We ran DFT-r2SCAN on MnBO3 (space group R-3c, rhombohedral) (on the lattice of YbBO3) and found that its magnetization M is 0.80 μB/atom.

We ran DFT-HSE06 on Ni9Co2Pt (space group P4/mmm, tetragonal) (at 4 GPa) (remark: doubtful: the cell isn't fully relaxed) and found that its magnetization M is 0.96 μB/atom.

When PbFe (space group P6/mmm, hexagonal) (spins up-up-down) is calculated with DFT-r2SCAN, the magnetization M is 0.47 μB/atom.

When Ni7W (space group Fm-3m, cubic) (+1.6% uniaxial strain along [111]) is calculated with DFT-r2SCAN (remark: doubtful), the magnetization M is 0.21 μB/atom.

We ran DFT-r2SCAN on hexagonal Co3N (-1.5% biaxial strain in the (11-20) plane) and found that its magnetization M is 0.91 μB/atom.

When Al5Mn2Sc (space group I4/mmm, tetragonal) (+1.6% biaxial strain in the (001) plane) is calculated with PBEsol+SOC, the magnetization M is 0.00 μB/atom.

We ran DFT-PBEsol on Ag2Mn3Ir (space group Pm, monoclinic) (-3% biaxial strain in the (001) plane, other dimensions held) and found that its magnetization M is 0.52 μB/atom.

When Ba2PdNiSb2 (space group P-6m2) is calculated with DFT (LDA), the magnetization M is 0.00 μB/atom.

We ran HSEsol on Al2PtRh2IrMn2 (space group P-4m2, tetragonal) (P-4m2 order with 67% unlike pairs) and found that its magnetization M is 1.18 μB/atom.

When HgFeO (space group C2/m, monoclinic) (spins alternating (010) planes) is calculated with vdW-DF-C09, the magnetization M is 0.00 μB/atom.

We ran DFT-r2SCAN on NdPd2Sn2 (space group I4/mmm) (-3% uniaxial strain along [100], other dimensions held) (remark: doubtful: the cells may be in different spin or electronic states, so their differences needn't come from the stated change) and found that its magnetization M is 0.72 μB/atom.

When AlCu2Co2Ni (space group Imm2, orthorhombic) (on the lattice of IrCo2Cu2Al) is calculated with DFT-r2SCAN, the magnetization M is 0.64 μB/atom.

We ran BEEF-vdW on Pt6Rh2CoSc3 (space group C2/m, monoclinic) (-3.6% biaxial strain in the (001) plane) and found that its magnetization M is 0.16 μB/atom.

When AuUSb2 (space group P4/nmm, tetragonal) (+1% biaxial strain in the (001) plane) is calculated with DFT-PBEsol, the magnetization M is 0.00 μB/atom. When unstrained AuUSb2 (P4/nmm) is measured, the saturation moment per atom is 0.2 μB (1.9 K, spontaneous magnetization).

We ran DFT-HSE06 on Pd5Co3 (space group P4/mmm, tetragonal) and found that its magnetization M is 1.03 μB/atom.

When Pt2VSSe5 (space group P3m1, trigonal) is calculated with mBEEF, the magnetization M is 0.15 μB/atom.

We ran MS0 on FeMo5 (space group C2/m, monoclinic) and found that its magnetization M is 0.38 μB/atom.

We ran HISS on MnUBa2S6 (space group Fm-3m, cubic) (+1% uniaxial strain along [110]) and found that its magnetization M is 0.50 μB/atom.

When Sn2CoMn (space group P6/mmm, hexagonal) (spins parallel) is calculated with DFT-PBEsol, the magnetization M is 0.49 μB/atom.

We ran DFT-r2SCAN on Gd2C (space group R-3m, rhombohedral) (-3% uniaxial strain along [0001]) and found that its magnetization M is 5.25 μB/atom. Experiment gives unstrained Gd2C (anti-CdCl2-type layered rhombohedral, R-3m) a saturation moment per atom of 5.2 μB (single crystal, 2 K, vibrating sample magnetometry).

When CoRh4Si2 (space group R-3m, rhombohedral) (spins up-up-down) is calculated with DFT-HSE06, the magnetization M is 0.13 μB/atom.

When Ni4PtCo4 (space group I4/mmm, tetragonal) is calculated with rMS-RPBEl, the magnetization M is 1.15 μB/atom.

We ran TASK on monoclinic perovskite MnBiO3 (space group C2/c, monoclinic) (spins ferromagnetic) and found that its magnetization M is 0.80 μB/atom. Measurements on MnBiO3 (monoclinic distorted perovskite, C2/c) find a saturation moment per atom of 0.72 μB (ceramic, 5 K, magnetometry).

We ran DFT-PBEsol on CaScMn2Ge2 (space group P-3m1) (spins parallel) and found that its magnetization M is 1.02 μB/atom.

When Sn4ZnMn3La2 (space group P-4m2, tetragonal) is calculated with DFT-PBEsol (remark: not the ground state), the magnetization M is 1.02 μB/atom.

We ran MVS on Al2CuO4 (space group Fd-3m, cubic) (+1% uniaxial strain along [001]) and found that its magnetization M is 0.14 μB/atom.

When Hf2Zr2CrN5 (space group Immm) (spins alternating (001) planes) is calculated with DFT-r2SCAN, the magnetization M is 0.00 μB/atom.

We ran DFT (LDA) on Pt2SnVS8 (space group P3m1, trigonal) and found that its magnetization M is 0.09 μB/atom.

We ran DFT (LDA) on H2NiO2 (space group P-3m1, trigonal) and found that its magnetization M is 0.40 μB/atom.

We ran mBEEF on FeCuBa2O3S (space group P4/nmm, tetragonal) (-3.6% biaxial strain in the (100) plane) and found that its magnetization M is 0.62 μB/atom.

We ran PBEsol+U on PuOF (space group P4/nmm, tetragonal) and found that its magnetization M is 1.67 μB/atom.

We ran DFT-r2SCAN on Co2SrSiGe (space group I4mm, tetragonal) (on the lattice of SrRh2SiGe) and found that its magnetization M is 0.22 μB/atom.